Simulation summary

We ran r2SCAN on LiCaPtSn (F-43m) and found that its volume is 19 Å³ per atom.

We ran r2SCAN on Eu3O4Br (P4/mmm) and found that its volume is 18 Å³ per atom.

When AgCuO2 (C2/m) is calculated with r2SCAN, the volume is 12 Å³ per atom. In the lab, AgCuO2 (R-3m) shows a volume of 12.39 Å³/atom (diffraction).

We ran r2SCAN+rVV10 on ThCoSi3 (I4mm) and found that its volume is 16 Å³ per atom.

When CsLu4In5 (P4/mmm) is calculated with PBE, the volume is 29 Å³ per atom.

When ThRhGe (Pnma) is calculated with r2SCAN, the volume is 20 Å³ per atom.

When NpPd2Si2 (I4/mmm) is calculated with r2SCAN, the volume is 17 Å³ per atom.

When Sr2BiI2 (P-3m1) is calculated with rev-vdW-DF2, the volume is 42 Å³ per atom.

We ran PBE on LuIn (P4/mmm) and found that its volume is 25 Å³ per atom.

We ran r2SCAN+rVV10 on TaOCl2 (P2/m) and found that its volume is 22 Å³ per atom.

When Sn2P2S6 (Pc) is calculated with r2SCAN+rVV10, the volume is 23 Å³ per atom. In experiments on it, the volume is 22.86 Å³/atom (diffraction).

We ran r2SCAN+rVV10 on LiBiO3 (R-3) and found that its volume is 12 Å³ per atom.

When BaSrPdAl (P3m1) is calculated with r2SCAN, the volume is 38 Å³ per atom.

We ran r2SCAN+U on MnVO5 (Cm) and found that its volume is 13 Å³ per atom.

When CrMoO6 (Imm2) is calculated with r2SCAN+U, the volume is 15 Å³ per atom.

We ran r2SCAN on Sr2Sn (Pnma) and found that its volume is 38 Å³ per atom. In experiments on Sr2Sn (Pnma), the volume is 37.95 Å³/atom (diffraction).